Computed values

[WC] MgTaCo2 in Fm-3m: net magnetic moment = 0.22 μB/atom
[revTPSS] sulvanite-type Cu3TaS4 in P-43m: formation energy = -0.52 eV/atom
[r2SCAN] Rb2NbBr2I4 in I4/mmm: volume = 39.6 Å³/atom
[optB88-vdW] In2Sb2S3Te3 in P2/m (remark: doubtful: it includes the strain energy of another functional's geometry): formation energy = -0.33 eV/atom
[HSE06+D3] Ga8TeSe4S3 in P3m1, -1.6% biaxial strain in the (0001) plane: calculated smallest direct gap = 1.095 eV
[PET-OMat-S (machine-learned potential)] La4CoAg2 in C2/m, pressurized to 4 GPa (remark: doubtful: it relaxed to a cell whose proportions differ from the given one's by over 8%): volume = 26.1 Å³/atom
[vdW-DF3-opt1] Ba2SbTaO6 in C2/m (remark: doubtful): mean electron effective mass = 0.49 m_e
[PET-MAD-S 1.6 (machine-learned potential)] La3Se4 in R-3m (remark: doubtful: it includes the strain energy of another functional's geometry): formation energy = -2.22 eV/atom; vs lab value: La3Se4 (I-43d): formation enthalpy = -1340 kJ/mol (298 K)
[r²SCAN+D3(BJ)] Sb2S3 in P2_1/m: onset of strong absorption (10 per μm) = 1.600 eV, reflectance at 589 nm = 47.02 %, refractive index at 589 nm = 4.556, extinction coefficient at 589 nm = 1.878, refractive index at 193 nm = 1.287, extinction coefficient at 193 nm = 1.962; vs lab value: Sb2S3 (amorphous): refractive index = 2.943 (at 800 nm, ellipsometry)
[r2SCAN] U3O8 in P-31m: formation energy = -3.17 eV/atom; vs lab value: U3O8 (Amm2): formation enthalpy = -854.4 kcal/mol (298 K, combustion calorimetry)
[r²SCAN+SOC] Ca2Pt2GaSn3 in Cm, pressurized to 1.5 GPa: density of states within about 0.2 eV of the Fermi level = 0.281 states/eV per atom
[r2SCAN] HfTiZr4Si4 in P4/m, +2% isotropic strain within the (001) plane: lattice constant a = 7.103 Å, lattice constant c = 3.661 Å, density = 6.325 g/cm³, mean distance to the nearest neighbour = 2.653 Å, shortest distance from Ti to its first shell of neighbours = 2.799 Å, longest distance from Ti to its first shell of neighbours = 2.799 Å
[HSE06+D3] C7H8Cl2O4 in C2, at 8 GPa: lattice constant a = 13.30 Å, lattice constant b = 8.247 Å, lattice constant c = 8.907 Å, density = 2.098 g/cm³, mean distance to the nearest neighbour = 1.210 Å, shortest distance from Cl to its first shell of neighbours = 1.719 Å; vs lab value: C7H8Cl2O4 (C2): a = 14.253, b = 8.979, c = 9.711 Å (single crystal, 100 K, single-crystal X-ray diffraction, on the paper's own axes)
[PBEsol] U2OsC2 in I4/mmm, +1.2% isotropic strain within the (001) plane: lattice constant a = 3.453 Å, lattice constant c = 12.27 Å, density = 15.67 g/cm³, mean distance to the nearest neighbour = 2.165 Å, shortest distance from C to its first shell of neighbours = 2.106 Å, longest distance from C to its first shell of neighbours = 2.464 Å; vs lab value: unstrained U2OsC2 (filled MoSi2 type, I4/mmm): a = 3.46, c = 12.58 Å
[HSE06] CN in F-43m: density of states within about 0.2 eV of the Fermi level = 0.488 states/eV per atom, mean Fermi velocity = 7.376 10⁵ m/s
[MACE-MPA-0 (machine-learned potential)] MgCd2ZnTe4 in R3m: formation energy = -0.58 eV/atom
[rev-vdW-DF2] Ga2PN in Amm2: calculated band gap = 0.00 eV
[PBEsol] Co2CuAl4 in I4/mmm: elastic constant C44 = 60.55 GPa, Poisson's ratio (Hill average) = 0.275, longitudinal speed of sound in a polycrystal = 6.153 km/s, transverse speed of sound in a polycrystal = 3.426 km/s, elastic Debye temperature = 479.2 K
[r2SCAN] YScS in P4/nmm: density = 4.574 g/cm³, mean distance to the nearest neighbour = 2.823 Å, lattice constant a = 3.930 Å, lattice constant c = 7.803 Å, mean distance from the S site to its 9 nearest neighbours = 2.863 Å
[SevenNet-l3i5 (machine-learned potential)] Ni2CoCuIn2 in P3m1, -3% isotropic strain within the (0001) plane: volume = 13.7 Å³/atom
[LDA] FeSi2 in Cmce, under biaxial strain of -3% in the (010) plane, other dimensions fixed: calculated smallest direct gap = 0.966 eV; vs lab value: unstrained FeSi2 (β, Cmce): smallest direct gap = 0.87 eV (298 K, optical measurements)
[PET-OMat-S (machine-learned potential)] OsFeP2 in P21/m: formation energy = -0.41 eV/atom
[LDA] RbTiBr3 in P6_3/mmc: volume = 26.9 Å³/atom
[r2SCAN] ZnCl2, atomically thin sheet: ionization energy = 8.18 eV